Simulation summary

InAlN2 (P4/mmm) | MACE-MPA-0 (machine-learned potential) (remark: without LO-TO splitting) | highest optical phonon frequency at Γ: 596 1/cm
CuNi3 (Pm-3m), at 8 GPa | DFT (LDA) (remark: without LO-TO splitting) | highest optical phonon frequency at Γ: 329 1/cm
SnMgN2 (P3m1, trigonal) | DFT-r2SCAN (remark: without LO-TO splitting) | highest optical phonon frequency at Γ: 676 1/cm
ordered In0.5Ga0.5S0.5Se0.5 (P-3m1, trigonal), +1.2% (0001) biaxial strain | PET-MAD-S 1.6+D3(BJ) (machine-learned potential) (remark: without LO-TO splitting) | highest optical phonon frequency at Γ: 308 1/cm
SrS (Fm-3m, cubic), at the lattice parameters of SrSe | DFT-PBEsol (remark: without LO-TO splitting) | highest optical phonon frequency at Γ: 140 1/cm [measured: unstrained SrS (NaCl type, Fm-3m): zone-centre TO phonon 194 cm⁻¹]
GaAu2 (I4/mmm, tetragonal) | rev-vdW-DF2 (remark: without LO-TO splitting) | highest optical phonon frequency at Γ: 125 1/cm
LiNbO2 (P63/mmc), +3% biaxial strain in the (0001) plane, other dimensions held | MACE-MPA-0 (machine-learned potential) (remark: without LO-TO splitting) | highest optical phonon frequency at Γ: 508 1/cm
trigonal Te (P3121), at 2 GPa | PBE+D3(BJ) (remark: without LO-TO splitting) | highest optical phonon frequency at Γ: 129 1/cm [measured: Te (hexagonal (trigonal) tellurium, P3121) at ambient pressure: highest zone-centre phonon 141.1 cm⁻¹ (Raman)]
zinc-blende CdSe, +2% (001) biaxial strain | DFT-PBE (remark: without LO-TO splitting) | highest optical phonon frequency at Γ: 156 1/cm [measured: unstrained CdSe (zincblende, F-43m): zone-centre TO phonon 169 cm⁻¹ (300 K)]
GeSiC2 (R3m) | PET-OMat-S (machine-learned potential) (remark: without LO-TO splitting) | highest optical phonon frequency at Γ: 786 1/cm
InAs, +0.75% (110) biaxial strain | DFT-PBE (remark: without LO-TO splitting) | highest optical phonon frequency at Γ: 199 1/cm [measured: unstrained InAs (F-43m): highest zone-centre phonon 217 cm⁻¹ (at room temperature, by Raman scattering)]
Na2HCl (R-3m, rhombohedral) | DFT-PBEsol (remark: without LO-TO splitting) | highest optical phonon frequency at Γ: 656 1/cm
LaFeSi (P4/nmm), -4.5% uniaxial strain along [001], other dimensions held | DFT-PBEsol (remark: without LO-TO splitting) | highest optical phonon frequency at Γ: 392 1/cm
ordered ScIn0.5Ga0.5O3 (R3, rhombohedral), +3% [1-100] uniaxial strain | DFT-r2SCAN (remark: without LO-TO splitting) | highest optical phonon frequency at Γ: 640 1/cm
SnGeO4 (Cmmm) | r2SCAN+rVV10 (remark: without LO-TO splitting) | highest optical phonon frequency at Γ: 832 1/cm
Mg2SiO4 (Fd-3m) | DFT-r2SCAN (remark: without LO-TO splitting) | highest optical phonon frequency at Γ: 833 1/cm [measured: highest zone-centre phonon 837 cm⁻¹ (spinel, powder, micro-Raman)]